Computed values

[revTPSS] orthorhombic BeSiN2: polycrystalline shear modulus G = 173 GPa, Young's modulus of a randomly oriented polycrystal = 414 GPa, isotropic transverse contraction ratio = 0.195, elastic constant C11 = 496 GPa, elastic constant C12 = 124 GPa, elastic constant C13 = 79.6 GPa
[HSE06+D3] molybdite (MoO3) (remark: D3 may have made this false): calculated minimum direct band gap = 4.41 eV [expt.: MoO3 (orthorhombic alpha-MoO3, Pnma): smallest direct gap = 3.2 eV (nanostructure, diffuse reflectance spectroscopy)]
[rVV10] rhombohedral Ni3S2: μ_spin(Ni) = 0.00 μB
[rev-vdW-DF2] Fe4O5 [Cmcm]: lattice parameter a = 2.805 Å, cell length b = 9.886 Å, c-axis lattice parameter = 12.596 Å [expt.: a = 2.892, b = 9.798, c = 12.583 Å (Fe4O5-I, CaFe3O5-type orthorhombic, single crystal, 293 K, single-crystal XRD, on the paper's own axes)]
[rev-vdW-DF2] Co2MnSn [Fm-3m]: volume per atom = 13.2 Å³ per atom [expt.: volume = 13.57 Å³/atom (diffraction)]
[BEEF-vdW] perovskite CuKF3 [#140]: μ_spin(Cu) = 0.62 μB [expt.: ordered moment = 0.49 μB (for Cu, neutron diffraction)]
[r²SCANh] BaNiF4 [Cmc21]: volume per atom = 14.4 Å³ per atom [expt.: volume = 14.59 Å³/atom (296 K, diffraction)]
[BLYP] Heusler SnMnRh2: μ_spin(Rh) = 0.00 μB, μ_spin(Mn) = 3.79 μB
[rVV10] V4KO10 [#63]: formation energy per atom = -2.51 eV atom⁻¹
[PBEsol] half-Heusler BiPdEr: formation energy per atom = -0.96 eV atom⁻¹
[HSE06 with spin-orbit coupling] jalpaite CuAg3S2, geometry optimized with r2SCAN: calculated band-gap energy = 0.95 eV [expt.: band gap = 1.05 eV (jalpaite, 298 K, direct)]
[revPBE+D3] MnHoO3 [#185]: formation energy per atom = -2.66 eV atom⁻¹